LDA predicts that Au₃Mn (I4/mmm, tetragonal) has a density of states within about 0.2 eV of the Fermi energy of 0.417 states/eV per atom, a ⟨v_F⟩ of 6.678 10⁵ m/s, a degree of spin polarisation around E_F of -30.33 % and a largest local magnetic moment (spin contribution) of 4.052 μB.

HSE06+D3 predicts that MgPbBr4 (P2/m) has a calculated band-gap energy of 3.80 eV.

GGA-PBEsol gives the (110) surface of HoPdBi (F-43m) (4.7 Å film) a magnetization M of 1.24 Bohr magnetons per atom.

r²SCAN predicts that FeRu₂TiC (C2/m, monoclinic) has a density of states within about 0.4 eV of the Fermi energy of 0.416 states/eV per atom.

LDA predicts that KSnH (Ama2) (remark: doubtful: it includes the strain energy of another functional's geometry) has a ΔE_f of -0.24 eV atom⁻¹.

r²SCAN gives Sr on the W site in β-tungsten diphosphide (site fraction 1/12) a substitutional energy of 3.11 eV.

GGA-PBEsol gives P on the Se site in Th3P4-type La₃Se₄ (with 12.5% phosphorus) a density of states within about 0.4 eV of the Fermi energy of 0.554 states/eV per atom.

r²SCAN gives Zn₃Ag₂Au₆ (C2/m, monoclinic) a density of states within about 0.4 eV of the Fermi energy of 0.248 states/eV per atom.

vdW-DF2 gives ZrMnSrN₃ (P2₁/m, monoclinic) a magnetization M of 0.26 Bohr magnetons per atom.

LDA gives Ag on the Sn site in D019 SnTi₃ (with 25% silver) (remark: doubtful: the average over energy may be far from the value at the Fermi level itself, and can even change the other way) a density of states within about 0.4 eV of the Fermi energy of 1.196 states/eV per atom.

r²SCAN gives Ga on the Si site in Ni₃RuSi₈ (Fmmm, orthorhombic) (site fraction 1/16) a substitutional energy of 0.19 eV.

BLYP gives TlAuS₂ (P4/mbm, tetragonal) a calculated energy gap between occupied and unoccupied states of 0.000 eV.

GGA-PBEsol gives Cu2CdSnSe4 (Fmm2) an average volume per atom of 24.1 Å³/atom. Experiment gives Cu2CdSnSe4 (I-42m) a volume of 24.26 Å³/atom (diffraction).

HSE12s predicts that ZrRuAl (P-62m) has a calculated band-gap energy of 0.00 eV.

PBEsol+DMFT gives IrFeHf₂ (P4/mmm, tetragonal) a largest long-lived d-shell local moment in the paramagnetic state of 0.869 μB and a largest equal-time local magnetic moment of any d shell of 1.847 μB.

r²SCAN predicts that InScYN₃ (100) (P4/nmm, tetragonal) (9.9 Å thick layer) has a calculated E_g (direct) of 0.758 eV.

r²SCAN predicts that Ba₆SSe₅ (C2/m, monoclinic) has a cell parameter a of 8.096 angstrom, a lattice parameter b of 14.02 angstrom and a lattice parameter c of 8.097 angstrom.

r2SCAN+D3(BJ) predicts that neutral antisite S on the Mo sublattice (next to 5 S and 1 Se) in Mo₃TiS₇Se (Pm, monoclinic) (relative to the pure elements, supercell of 24 atoms) has a formation energy of 5.78 eV.

LDA predicts that Pd₂Ca₅ (001) (C2/c, monoclinic) (7.6 Å thick layer) has an electron work function of 3.11 eV.

r²SCAN gives Ge₂SnSiC₆ (Cm, monoclinic) a ΔE_f of 0.80 eV atom⁻¹.

LDA predicts that a neutral native Y interstitial in BiYK₂S₄ (P2/m, monoclinic) (32-atom simulation cell) has a calculated max. energy gap near E_F of 1.123 eV and a calculated energy gap between occupied and unoccupied states of 0.000 eV.

HSE gives Cu on the Sb site (5-fold site) in stibnite antimony(III) sulfide (Pnma, orthorhombic) (site fraction 1/16) a calculated max. energy gap near E_F of 0.838 eV, a calculated energy gap between occupied and unoccupied states of 0.333 eV, a cell spin magnetic moment of 2 μB and a largest local magnetic moment (spin contribution) of 0.519 μB. In experiments on undoped Sb2S3 (Pnma), the band gap is 1.62 eV.

r²SCAN predicts that LaCd₃MgSr₃ (I4/mmm, tetragonal) has a volumetric mass density of 4.835 g/cm³, an average nearest-neighbor distance of 3.448 angstrom, a cell parameter a of 5.711 angstrom, a lattice parameter c of 32.15 angstrom, an average nearest-neighbor distance around Mg (CN = 8) of 3.498 angstrom and an average nearest-neighbor distance around Cd (CN = 8) of 3.491 angstrom.

PET-OMAD-S (machine-learned potential) predicts that a neutral vacant Rh site (site 3 of 3) in Rh₉La₂Sr (R3̄m, rhombohedral) (relative to the pure elements, supercell of 36 atoms) has a formation energy of 1.49 eV.